## tetragonal Cu3AsS4 [I-42m], +3% uniaxial strain along [100]
r2SCAN meta-GGA results
remark: without LO-TO splitting
highest phonon wavenumber at q = 0 (without LO–TO splitting): 325 cm^-1

## cubic ordered NiSn1.25Ge0.75 [P-43m], +1.6% uniaxial strain along [001]
DFT (PBEsol) results
remark: without LO-TO splitting
highest phonon wavenumber at q = 0 (without LO–TO splitting): 218 cm^-1

## cubic spinel Zn2GeO4 [Fd-3m]
DFT (PBEsol) results
remark: without LO-TO splitting
highest phonon wavenumber at q = 0 (without LO–TO splitting): 720 cm^-1
expt.: Zn2GeO4 (R-3): highest zone-centre phonon = 802 cm⁻¹ (micro-Raman)

## In8P3As4Sb [Pm]
DFT (PBEsol) results
remark: without LO-TO splitting
highest phonon wavenumber at q = 0 (without LO–TO splitting): 313 cm^-1